Simulation summary

| Compound | Symmetry | System | Method | Result | experiment |
|---|---|---|---|---|---|
| SnMn3C | Pm-3m, No. 221 | biaxial ε_∥ = -2%, (001) plane | DFT-LDA | electronic DOS in a window of about ±0.2 eV centered on the Fermi energy 0.781 states/eV per atom; spin polarisation near the Fermi level -38.64 %; largest atomic spin magnetic moment 0.971 μB | unstrained SnMn3C (cubic antiperovskite, Pm-3m): ordered moment 2.4 μB (powder, for Mn, neutron diffraction) |
| PtSnSe4 | P-3m1, No. 164 | lattice fixed to that of VPtSe4 | PBE+D3(BJ) | electronic DOS in a window of about ±0.2 eV centered on the Fermi energy 0.207 states/eV per atom | - |
| BiSbO2Te2 | Cmmm, No. 65 | at p = 4.5 GPa | optB88-vdW | electronic DOS in a window of about ±0.2 eV centered on the Fermi energy 0.342 states/eV per atom | - |
| SrCd4La | F-43m | - | revPBE+SOC | electronic DOS in a window of about ±0.2 eV centered on the Fermi energy 0.544 states/eV per atom | - |
| CoFeB2 | P21/m, No. 11 | - | GGA-PBE | electronic DOS in a window of about ±0.2 eV centered on the Fermi energy 0.649 states/eV per atom; spin polarisation near the Fermi level -67.03 %; largest atomic spin magnetic moment 1.097 μB | - |
| Ni3Co4Fe | P-4m2, No. 115 | - | GGA-PBEsol | electronic DOS in a window of about ±0.2 eV centered on the Fermi energy 0.861 states/eV per atom; spin polarisation near the Fermi level -65.06 %; largest atomic spin magnetic moment 2.671 μB | - |
| Al6NbTi | C2/m, No. 12 | at p = 8 GPa | vdW-DF | electronic DOS in a window of about ±0.2 eV centered on the Fermi energy 0.330 states/eV per atom | - |
| SnMg3 | Pm-3m, No. 221 | - | GGA-PBEsol | electronic DOS in a window of about ±0.2 eV centered on the Fermi energy 0.396 states/eV per atom; Hill-averaged shear modulus G_H 25.53 GPa; Young's modulus (Voigt–Reuss–Hill average) 64.66 GPa; elastic stiffness coefficient c11 83.19 GPa; elastic stiffness coefficient c12 27.56 GPa; elastic stiffness coefficient c44 24.11 GPa | - |
| SnSi2Ge3 | P3m1, No. 156 | biaxial ε_∥ = -0.5%, (0001) plane | optB88-vdW | electronic DOS in a window of about ±0.2 eV centered on the Fermi energy 0.041 states/eV per atom | - |
| PbLi2NAs | P4/mmm, No. 123 | - | DFT-LDA | electronic DOS in a window of about ±0.2 eV centered on the Fermi energy 0.498 states/eV per atom | - |
| InLi | Pm-3m, No. 221 | - | GGA-PBEsol | electronic DOS in a window of about ±0.2 eV centered on the Fermi energy 0.290 states/eV per atom; mean magnitude of the group velocity on the Fermi surface 12.42 10⁵ m/s | - |
| Ge3Si2C3 | Pm, No. 6 | - | GGA-PBEsol | electronic DOS in a window of about ±0.2 eV centered on the Fermi energy 0.072 states/eV per atom | - |
| RhPd2Ni | Pmm2 | - | optB88-vdW | electronic DOS in a window of about ±0.2 eV centered on the Fermi energy 1.672 states/eV per atom; mean magnitude of the group velocity on the Fermi surface 2.308 10⁵ m/s; spin polarisation near the Fermi level -14.81 %; largest atomic spin magnetic moment 0.733 μB | - |
| Th2Au | I4/mcm | - | GGA-PBEsol | electronic DOS in a window of about ±0.2 eV centered on the Fermi energy 1.228 states/eV per atom | - |
| Ti2InS3 | P-3m1 | on the lattice of Zr2InS3 | GGA-PBE | electronic DOS in a window of about ±0.2 eV centered on the Fermi energy 0.673 states/eV per atom | - |
| NbTaC2 | P-6m2, No. 187 | +2.4% (11-20) biaxial strain, out-of-plane dimension fixed | GGA-PBEsol | electronic DOS in a window of about ±0.2 eV centered on the Fermi energy 0.890 states/eV per atom; mean magnitude of the group velocity on the Fermi surface 3.181 10⁵ m/s | - |